HSE06 gives MgCd2S3 (P63mc) a volume of 24.6 Å3/atom.
r2SCAN predicts that Pb2Si3 (C2/m) has a volume of 27.0 Å3/atom.
WC predicts that Ca4AsSeSCl (I-4m2) has a volume of 24.4 Å3/atom.
PBEsol predicts that Ni4LaSi (Cmmm) has a volume of 13.9 Å3/atom.
CHGNet 0.3.0 (machine-learned potential) predicts that NiCo3AgNb (R3m) (-0.75% biaxial strain in the (0001) plane) has a volume of 12.8 Å3/atom.
r2SCAN predicts that ZnTaTi2 (P4/mmm) has a volume of 16.5 Å3/atom.
HSE06 predicts that Cu5Ag (P4/mmm) has a volume of 13.0 Å3/atom.
SevenNet-0 (machine-learned potential) predicts that GeTiO4 (Cc) (+1% biaxial strain in the (100) plane) has a volume of 21.9 Å3/atom.
r2SCAN gives Zn2BeSTe2 (P63mc) (-3% biaxial strain in the (11-20) plane) a volume of 22.7 Å3/atom.
PBEsol predicts that Pb3S2BrCl (Cm) has a volume of 31.4 Å3/atom.
r2SCAN predicts that Al5N2As3 (R3m) has a volume of 17.4 Å3/atom.
HSE06 gives GaCdSbS (R3m) (-1.6% biaxial strain in the (11-20) plane) a volume of 26.7 Å3/atom.
HSEsol predicts that Al2RhNi (I-4m2) has a volume of 12.5 Å3/atom.
HSE06 gives ZnPdLa2As2O2 (P-4m2) a volume of 18.8 Å3/atom.
mBEEF gives FrAg4Br5 (Immm) a volume of 32.6 Å3/atom.
r2SCAN predicts that double perovskite TaLuBa2O6 has a volume of 14.7 Å3/atom.
HSE06 predicts that TiSi5Mo2Ru4 (I4/mmm) has a volume of 13.0 Å3/atom.
r2SCAN predicts that Ga3NP2 (Imm2) has a volume of 16.9 Å3/atom.
PBEsol gives K2CaGeO4 (I-4) a volume of 17.4 Å3/atom.
PBEsol gives Sn4PbS2Se3 (Imm2) a volume of 25.6 Å3/atom.
GFN1-xTB (tight binding) gives GeSi10C (P3m1) (-2% biaxial strain in the (0001) plane) a volume of 19.8 Å3/atom.
LDA predicts that Nb3Au (Pm-3n) has a volume of 16.9 Å3/atom. When Nb3Au (Pm-3n) is measured, the volume is 17.66 Å³/atom (diffraction).
PBEsol gives Ir7Ag (P4/mmm) (-0.5% biaxial strain in the (110) plane) a volume of 14.3 Å3/atom.
LDA gives Al3Pt2Rh (P4/mmm) a volume of 13.7 Å3/atom.
PET-OMat-S (machine-learned potential) gives Pb5SeTe4 (C2/m) a volume of 34.3 Å3/atom.
optB88-vdW gives PdGe (P4/nmm) a volume of 16.7 Å3/atom. Experiment gives PdGe (Pnma) a volume of 15.75 Å³/atom (diffraction).
LDA gives GaAl2In3Sb6 (P31m) a volume of 30.9 Å3/atom.
HSE06 predicts that PbGeTe4 (I422) (-0.5% biaxial strain in the (001) plane) has a volume of 30.6 Å3/atom.
PBEsol gives GaAu (I41/amd) a volume of 16.8 Å3/atom. Experimentally, GaAu (Pnma) has a volume of 17.14 Å³/atom (diffraction).
HSE06 predicts that ZrSiC2 (P63mc) has a volume of 13.2 Å3/atom.
LDA predicts that Al4NAs2Sb (I-4) has a volume of 19.6 Å3/atom.
r2SCAN+D3(BJ) predicts that MgCa3O4 (Cmmm) (+1.6% uniaxial strain along [001]) has a volume of 12.6 Å3/atom.